At the DFT-HSE06 level, In2Ni [I4/mcm, #140] shows a computed band gap of 0.00 eV. At the DFT-r2SCAN level, AlRhS6Sc2 [R-3, #148] shows a mean electron effective mass of 1.14 electron masses. According to HSEsol, ordered Sn2.5Ge0.5Si2C [Cm, #8] ((001) plane strained biaxially by -1%) has a computed band gap of 0.00 eV. According to PET-MAD-S 1.6 (machine-learned potential), ordered In0.75Ga0.25P0.75As0.25 [Pm, #6] (2 GPa) has a volume of 24.2 Å³ per atom. At the DFT-PBEsol level, MgZr3 [I4/mmm, #139] ((001) plane strained biaxially by -1.5%) shows a lowest optical phonon at the zone centre (negative if imaginary) of 102.8 cm⁻¹. According to SevenNet-0 (machine-learned potential), ordered Ta0.5Nb0.5Ru2Ir [I4/mmm, #139] has a lowest optical phonon at the zone centre (negative if imaginary) of 59.10 cm⁻¹. At the rev-vdW-DF2 level, Pt3S2Se4 [P-3m1] shows an elastic constant C33 of 31.91 GPa, an elastic constant C44 of 31.93 GPa and a Poisson's ratio (Hill average) of 0.224. At the CHGNet 0.3.0+D3(BJ) (machine-learned potential) level, BaPbWO6 [P312] shows a volume of 16.5 Å³ per atom. According to LDA (VWN), Cl2INa [R-3m, #166] has a hole mass (harmonic mean over directions) of 1.934 m_e. At the MACE-MPA-0 (machine-learned potential) level, AuSe2Y [R-3m, #166] (remark: without LO-TO splitting) shows a highest zone-center phonon frequency of 256 cm⁻¹. At the DFT-PBEsol level, AgAlCuTe3 [P1, #1] shows a formation energy of -0.18 eV per atom. In the lab, As2SiZn (I-42d) at ambient pressure shows a band gap of 1.7 eV. According to DFT-HSE06, As2SiZn [R3m, #160] (3 GPa) has a computed band gap of 0.00 eV.